First-principles data

RbPb2AsBr2 (11-20) surface [#187], t_film = 8.6 Å by optB88-vdW → electron affinity 3.23 eV
Zn2SSe (010) surface [#26], t_film = 13.7 Å by DFT (PBEsol) → electron affinity 4.15 eV
CdZnSeTe (11-20) surface [#160], t_film = 6.4 Å by optB88-vdW → electron affinity 4.08 eV
SrSnO2 [P21/m], (010) surface, 8.9 Å film by DFT (PBE) → electron affinity 1.90 eV
InSe [R3m], sheet, 2 layers by PBEsol+D3(BJ) → electron affinity 4.65 eV [measured: InSe (layered, R3m): electron affinity 4.45 eV (few layers)]
HfPtS4 [#12], two-dimensional structure, 1-layer by r2SCAN+D3(BJ) → electron affinity 5.24 eV
RbO (100) surface [#71], t_film = 8.3 Å by r2SCAN meta-GGA → electron affinity 0.55 eV
RbNaLi2O2 (100) surface [#31], t_film = 5.2 Å by DFT (PBE) → electron affinity 1.34 eV